First-principles data

LuZrN2 in R-3m was studied in r2SCAN, where its volume equals 12.5 Å³ per atom.

LiSrGaN2 in P21/c was studied in a fit to the RPA's screening (on r2SCAN's bands), where its inverse range of the screening equals 1.34 Å⁻¹.

Within HSE06, Sr3Ca2As2Te2 in R-3m is found to have a calculated least direct gap of 2.65 eV and a calculated band gap with spin-orbit coupling of 2.13 eV.

Within r2SCAN+rVV10, HgIn2S4 in R3m is found to have a net magnetic moment of 0.00 μB per atom.

the CrSi2-type NbGe2 (11-21) surface was studied in r2SCAN+rVV10, where its work function equals 4.38 eV.

Bi2TeS2 in R3m was studied in HSE06, where its calculated least direct gap equals 1.15 eV and its calculated band gap with spin-orbit coupling equals 0.31 eV.

Ba2PbTiO6 in R-3m was studied in r2SCAN (remark: no self-trapped carrier was found), where its electron self-trapping energy equals 0.00 eV.

Within r2SCAN+U, cubic perovskite LaCuO3 is found to have a shear modulus of 111 GPa and a Young's modulus of 278 GPa.

the Ba2AgScO4 (102) surface in P4/mmm was studied in r2SCAN, where its surface energy equals 0.93 J/m².

The (-332) surface of Mg11Zn4TiS16 in P1 was studied in r2SCAN, where its surface energy equals 0.61 J/m².

rock-salt CaO in Fm-3m was studied in r2SCAN, where its bulk modulus equals 117 GPa. When CaO (Fm-3m) is measured, the bulk modulus is 111.2 GPa (powder).

Within r2SCAN+rVV10, IrSbP in Pbca is found to have a density of 10.42 g/cm³, an energy above competing phases of -8 meV/atom and a cohesive energy of 5.26 eV/atom.

TiV2O7 in C2/c was studied in HSE06, where its calculated band gap equals 3.66 eV.

Within r2SCAN, Sc5Ir2Ga5 in Immm is found to have a bulk modulus of 111 GPa.

Within r2SCAN+rVV10, K2ZnSiSe4 in I-42m is found to have a formation energy of -1.05 eV per atom.

Within PBEsol ΔSCF, scaled to measurement, Li8Ca5MgSi4N12 in C2/m is found to have an estimated energy of Ce³⁺'s lowest 4f-5d absorption of 2.42 eV.

Within r2SCAN, the (104) surface of V4Mo3Tc in I4/mmm is found to have a surface energy of 3.23 J/m².

Within r2SCAN+rVV10, LiCdAlF6 in P6322 is found to have a net magnetic moment of 0.00 μB per atom.

Within r2SCAN, Fe4SnSb in P-62m is found to have a density of 6.95 g/cm³, an energy above competing phases of 134 meV/atom, a cohesive energy of 3.95 eV/atom and a states at Fermi level of 0.43 per eV per atom.

AgScBr4 in Cmmm was studied in HSEsol, where its formation energy equals -1.41 eV per atom.

Within r2SCAN+U, CrVO3 in Ibca (remark: the magnetic order is undecided) is found to have a net magnetic moment of 0.60 μB per atom.

Within r2SCAN, Hf6C5 in C2/m is found to have a bulk modulus of 209 GPa.

Within HSE06, BaPb2As2 in R-3m is found to have a calculated least direct gap of 0.10 eV.

Pt2MnAl in P4/mmm was studied in r2SCAN, where its formation energy equals -0.92 eV per atom.

A neutral oxygen vacancy defect in Tl4MnRu3O14 in R-3m (O-rich) was studied in r2SCAN, where its formation energy equals 0.73 eV.

Within HSE06, Cs2HfI4Cl2 in I4/mmm is found to have a calculated band gap of 3.08 eV.

AgMoO3 in Pm-3m was studied in r2SCAN, where its shear modulus equals 82 GPa and its Young's modulus equals 220 GPa.

Within r2SCAN, MnRh2Ga3 in P-3m1 is found to have a volume of 13.9 Å³ per atom.

ordered In1.25Ga0.75O3 in P63/mmc was studied in HSE06, where its volume equals 11.9 Å³ per atom.

Within r2SCAN, ErTmAu2 in P21/m is found to have a density of 13.34 g/cm³, an energy above competing phases of 12 meV/atom and a states at Fermi level of 0.79 per eV per atom.

Within HSE06, Y4Zr3N8 in P4132 is found to have a formation energy of -1.74 eV per atom.

ordered Na1.5Li1.5Sb in P3m1 was studied in r2SCAN+rVV10, where its volume equals 24.1 Å³ per atom.